Computed values

crystal  space group  case  functional  remark  result  lab value
Y2SiCl2  R-3m  -  r2SCAN+rVV10  -  formation energy -1.86 eV/atom  -
LiHfOs2H6  Fm-3m  -  DFT (r2SCAN)  -  bulk modulus 167 GPa  -
AuBrCl₂Cs  Imm2  -  r2SCAN+rVV10  -  volume 30.4 Å³/atom  -
AuO₆RbTe  Imma  -  DFT (r2SCAN)  -  computed band gap 0.82 eV  -
Er2Rh3SiH2  Cm  -  DFT (r2SCAN)  4f moments left out  magnetic moment 0.00 μB/atom  -
HgS₃Te  Pnma  -  r2SCAN+rVV10  -  formation energy -0.02 eV/atom  -
R-niobia  -  -  hybrid DFT (HSE06)  -  volume 13.9 Å³/atom  volume = 14.64 Å³/atom (diffraction)
Cl₆Cs₂HgPd  I4/mmm  -  hybrid DFT (HSE06)  -  volume 31.9 Å³/atom  volume = 30.03 Å³/atom (diffraction)
Hf₂OsRe₂W₂  I4/mmm  nonmagnetic calculation  DFT (r2SCAN)  -  formation energy -0.36 eV/atom  -
MoCl3  P-1  -  r2SCAN+rVV10  -  density 3.71 g/cm³; cohesive energy 3.75 eV/atom  MoCl3 (phase not stated): density = 3.74 g/cm³
CuO₃Pb₂  Ibam  -  r2SCAN+rVV10  -  density 8.19 g/cm³; cohesive energy 4.18 eV/atom  -
SiO2  I213  -  DFT (r2SCAN)  -  formation energy -2.86 eV/atom  SiO2 (P3221): formation enthalpy = -910.6 kJ/mol (298.15 K, CODATA key value)